Computed values

ZnH₂CdO₂Cl₂ (P3m1) by DFT (r2SCAN) → static k value 10
CdZn2In2O6 (R3m), -1.5% biaxial strain in the (11-20) plane by r2SCAN+D3(BJ)-ATM → theoretical VBM–CBM gap 0.9 eV
wurtzite GaAs, (11-20) biaxial strain, ε = -0.5% by DFT-PBEsol → mean atomic volume 23 Å3/atom; vs lab value: unstrained GaAs (F-43m): volume 22.59 Å³/atom (diffraction)
Mg₅SSe₃Te (R3m) by DFT-PBEsol (remark: without LO-TO splitting) → maximum zone-center phonon frequency (no LO-TO splitting) 372 cm⁻¹
Sr2IrPdN2 (Pmmm) by DFT (LDA) → mean density of states in a window of roughly ±0.2 eV centred on E_F 0.350 states/eV per atom
MoPt2 (Immm), -1.5% uniaxial strain along [100] by DFT-PBEsol → min. optical phonon freq. at Γ (imag. as negative) 110.8 cm⁻¹
WNb (Cmmm) by PET-OMat-S (machine-learned potential) → ΔE_f 0.0 eV per atom
SiBr₄ (I-42m) by HSE06+D3 → mean atomic volume 38 Å3/atom; vs lab value: SiBr4 (P21/c): volume 33.91 Å³/atom (147 K, diffraction)